DFT-HSE06 gives MoCo3Si4 (No. 146) a theoretical energy gap of 0.00 eV. DFT-PBEsol predicts that ScZr2Rh4Zn (No. 166) ((11-20) plane strained biaxially by +1.5%) has a V/N of 16.2 A^3/atom. DFT-HSE06 gives zinc fluorogermanate (No. 163) (remark: doubtful: it includes the strain energy of another functional's geometry) an E_f of -2.54 eV per atom. optB86b-vdW gives LaIr2Sn2 (I4/mmm) (on the lattice of LaIr2Ga2) a D(E) averaged from about 0.2 eV below to about 0.2 eV above E_F of 0.578 states/eV per atom. MACE-MPA-0 (machine-learned potential) predicts that TaIr8 (No. 139) has an elastic constant C44 of 230.8 GPa, a ν_H of 0.277, a polycrystalline longitudinal sound velocity of 5.521 km s⁻¹, a S-wave velocity of the polycrystalline material of 3.066 km s⁻¹ and an elastic Debye temperature θ_D of 414.3 K. DFT-PBEsol gives AgCu2MnSe4 (P1) a V/N of 21.0 A^3/atom. DFT-PBEsol predicts that PuIn3 (No. 123) (remark: not the ground state) has a ρ of 10.18 g/cm^3, a mean nearest-neighbour distance of 3.234 angstrom, an a-axis length of 4.574 angstrom, a c of 4.589 angstrom and an average distance from the In site to its 12 nearest neighbors of 3.238 angstrom. When PuIn3 (partially ordered AuCu3 type, Pm-3m) is measured, the density is 9.9 g/cm³ (X-ray). DFT-HSE06 predicts that WMo2TaO8 (No. 10) (strained +3.38% in shear between [100] and [001]) has a D(E) averaged from about 0.4 eV below to about 0.4 eV above E_F of 0.250 states/eV per atom. MEAM (force field) predicts that Cr5Ni3 (No. 65) (remark: doubtful: it relaxed to a cell whose proportions differ from the given one's by over 8%) has a frequency of the lowest Γ-point optical mode (negative values denote imaginary frequencies) of 99.82 1/cm. SevenNet-l3i5 (machine-learned potential) predicts that NbCoGe (No. 62) has an E_f of -0.50 eV per atom. PBEsol+DMFT predicts that WNi3 (P4/mmm) has a long-time d-shell moment in the paramagnet (maximum over sites) of 0.311 Bohr magnetons, a largest instantaneous d-electron local moment of 1.040 Bohr magnetons and a quasiparticle mass renormalisation of 1.694. DD-r²SCANH+SOC gives C6H6Se4 (No. 4) (external pressure of 1.5 GPa) a theoretical energy gap of 1.92 eV. MACE-MPA-0 (machine-learned potential) predicts that Pt2NiIrAl6 (P3m1) (remark: without LO-TO splitting) has a highest phonon wavenumber at q = 0 (without LO–TO splitting) of 369 1/cm. DFT-PBEsol gives Rb4CdZnSn2 (No. 12) a frequency of the lowest Γ-point optical mode (negative values denote imaginary frequencies) of 38.53 1/cm. DFT (LDA) predicts that Ga4P3Sb (No. 121) has a V/N of 21.7 A^3/atom. PET-OMAD-S (machine-learned potential) gives Pd2AuTe6 (No. 162) ((0001) plane strained biaxially by +2.4%) a V/N of 24.7 A^3/atom. DFT-r2SCAN gives NaHg2InS4 (Cm) (on the lattice of AgHg2InS4) a photon energy at which the absorption coefficient reaches 10 μm⁻¹ of 2.392 eV, a power reflection coefficient at 589 nm of 21.21 %, an index of refraction at 589 nm of 2.659, a k at 589 nm of 0.334, an index of refraction at 193 nm of 2.294 and a k at 193 nm of 1.327. DFT-PBEsol predicts that InVF6 (No. 225) has an E_f of -2.61 eV per atom. HSE03 predicts that BaYCu2Si2 (No. 164) has a D(E) averaged from about 0.2 eV below to about 0.2 eV above E_F of 0.432 states/eV per atom. r²SCAN+rVV10 predicts that SnMoSe4 (No. 8) (external pressure of 2 GPa) has a power reflection coefficient at 589 nm of 44.52 %, an index of refraction at 589 nm of 2.813, a k at 589 nm of 2.396, an index of refraction at 193 nm of 1.382 and a k at 193 nm of 2.562. DFT-HSE06 gives PbSn4HgSe6 (No. 10) ((010) plane strained biaxially by +2%) a D(E) averaged from about 0.4 eV below to about 0.4 eV above E_F of 0.121 states/eV per atom. WC predicts that NaCrSe2 (No. 164) (external pressure of 1.5 GPa) has a magnetic moment per atom of 0.75 μB per atom. Experimentally, NaCrSe2 (R-3m) at ambient pressure has a saturation moment per atom of 0.75 μB (single crystal, in a saturating field, 2 K, SQUID magnetometry). rVV10 predicts that CH7N7O4 (Pc) (-3% biaxial strain in the (001) plane) has a V/N of 8.9 A^3/atom. Measurements on unstrained CH7N7O4 (Pc) find a volume of 9.59 Å³/atom (293 K, diffraction). DFT-PBEsol predicts that Cs4Mg2Cd2Sb3As (No. 42) (external pressure of 2 GPa) has a V/N of 31.5 A^3/atom.